DFT results

Task: estimate the vdW-DF3-opt2 result for GeTe (germanium(II) telluride) (P4/m, No. 83).
Answer: calculated E_gap 0.00 eV
Experimentally, GeTe (distorted rock salt, R3m) has a band gap of 0.6 eV.

Task: estimate the PBEsol+DMFT result for a slab model of the (001) surface of intermetallic Pd₂Al (~15 Å thick, outermost Pd replaced by Pt).
Answer: calculated E_gap 0.00 eV